Computed values

LDA predicts that a 2D slab of ReMoSe4 has a DOS within ~0.2 eV of E_F of 0.423 states/eV per atom. PBEsol predicts that tetragonal MoRu [P4/mmm, no. 123] has a DOS within ~0.2 eV of E_F of 1.056 states/eV per atom and an avg. Fermi velocity v_F of 6.045 10⁵ m/s. Experimentally, MnPtSn (cubic half-Heusler, F-43m) has an ordered moment of 3.52 μB (for Mn, 2 K, powder neutron diffraction). PBEsol gives tetragonal MnPtSn [P42/mmc, no. 131] a DOS within ~0.2 eV of E_F of 0.478 states/eV per atom, a spin polarisation in the vicinity of the Fermi level of -17.12 % and a highest spin magnetic moment among all atomic sites of 3.946 μ_B. PBEsol gives CoNi2Cu2 [R3m] (+1.5% biaxial strain in the (0001) plane) a DOS within ~0.2 eV of E_F of 0.992 states/eV per atom, a spin polarisation in the vicinity of the Fermi level of -52.73 %, a highest spin magnetic moment among all atomic sites of 1.674 μ_B, an E_strain of 6.063 meV atom⁻¹ and a mean in-plane stress σ_∥ (positive = tensile) of 5.790 GPa. MS2 gives cubic antimony [Im-3m, no. 229] a DOS within ~0.2 eV of E_F of 0.584 states/eV per atom and an avg. Fermi velocity v_F of 15.03 10⁵ m/s. PBEsol gives rhombohedral GeSi3 [R-3m, no. 166] a DOS within ~0.2 eV of E_F of 0.457 states/eV per atom and an avg. Fermi velocity v_F of 8.247 10⁵ m/s. PW91 gives InAuP2 [P-4m2] a DOS within ~0.2 eV of E_F of 0.228 states/eV per atom and an avg. Fermi velocity v_F of 6.136 10⁵ m/s. PBE predicts that NiRu [P4/mmm] (on the lattice of NiFe) has a DOS within ~0.2 eV of E_F of 1.183 states/eV per atom, an avg. Fermi velocity v_F of 4.177 10⁵ m/s and a highest spin magnetic moment among all atomic sites of 0.000 μ_B. PBE predicts that tetragonal CuZnS2 [P-4m2, no. 115] (+2% (110) biaxial strain) has a DOS within ~0.2 eV of E_F of 0.653 states/eV per atom, an avg. Fermi velocity v_F of 3.202 10⁵ m/s, an E_strain of 2.826 meV atom⁻¹ and a mean in-plane stress σ_∥ (positive = tensile) of 1.316 GPa. PBE gives rhombohedral ScZrH4 [R-3m, no. 166] a DOS within ~0.2 eV of E_F of 0.257 states/eV per atom. PBEsol gives post-perovskite CaRhO3 a DOS within ~0.2 eV of E_F of 0.470 states/eV per atom, a spin polarisation in the vicinity of the Fermi level of -33.98 % and a highest spin magnetic moment among all atomic sites of 0.545 μ_B. PBE predicts that Zr2HfC3 [P-3m1] has a DOS within ~0.2 eV of E_F of 0.148 states/eV per atom, a Drude ħω_p (rms average over x, y and z) of 3.244 eV, a free-carrier plasma energy in the ab plane of 3.241 eV, an intraband plasma energy for polarisation parallel to the c axis of 3.250 eV, a ρ_0λ averaged over transport directions of 30.43 10⁻¹⁶ Ω m² and a bulk resistivity × MFP, basal plane of 30.74 10⁻¹⁶ Ω m². r2SCAN predicts that tetragonal V6PtPd [P4/mmm, no. 123] has a DOS within ~0.2 eV of E_F of 1.194 states/eV per atom. PBE+D3(BJ) predicts that orthorhombic LiPbAlAs2 [Pmmm, no. 47] has a DOS within ~0.2 eV of E_F of 0.465 states/eV per atom. PBEsol predicts that MnCoNiPb [F-43m] has a DOS within ~0.2 eV of E_F of 0.862 states/eV per atom, an avg. Fermi velocity v_F of 3.127 10⁵ m/s, a spin polarisation in the vicinity of the Fermi level of -42.65 % and a highest spin magnetic moment among all atomic sites of 3.478 μ_B. PBEsol predicts that cubic PdNi3 [Fm-3m, no. 225] has a DOS within ~0.2 eV of E_F of 1.625 states/eV per atom, an avg. Fermi velocity v_F of 2.330 10⁵ m/s, a spin polarisation in the vicinity of the Fermi level of -67.01 % and a highest spin magnetic moment among all atomic sites of 0.691 μ_B. r2SCAN predicts that monoclinic IrPtSi2 [P21/m, no. 11] ((001)-plane biaxial strain: -3.6%, cell clamped out of plane) has a DOS within ~0.2 eV of E_F of 0.115 states/eV per atom. LDA gives tetragonal Sn3Ge2 [P4/mbm, no. 127] (uniaxial strain ε = +0.5% along [110]) a DOS within ~0.2 eV of E_F of 0.470 states/eV per atom, an E_strain of 0.094 meV atom⁻¹ and a stress along the uniaxial loading direction (positive for tension) of 0.257 GPa. PBE gives B3 hafnium mononitride a DOS within ~0.2 eV of E_F of 0.323 states/eV per atom and an avg. Fermi velocity v_F of 7.383 10⁵ m/s. r2SCAN gives EuGe2-type calcium disilicide [P-3m1, no. 164] a DOS within ~0.2 eV of E_F of 0.156 states/eV per atom and an avg. Fermi velocity v_F of 6.509 10⁵ m/s. PBEsol predicts that tetragonal ScNbMnCo [P4mm, no. 99] (remark: doubtful) has a DOS within ~0.2 eV of E_F of 0.446 states/eV per atom. r2SCAN gives rhombohedral CdSi2 [R-3m, no. 166] a DOS within ~0.2 eV of E_F of 0.301 states/eV per atom. LDA (VWN) gives hexagonal ScZn3 [P63/mmc, no. 194] a DOS within ~0.2 eV of E_F of 0.485 states/eV per atom. PBEsol predicts that cubic Sn7C [P-43m, no. 215] has a DOS within ~0.2 eV of E_F of 0.343 states/eV per atom.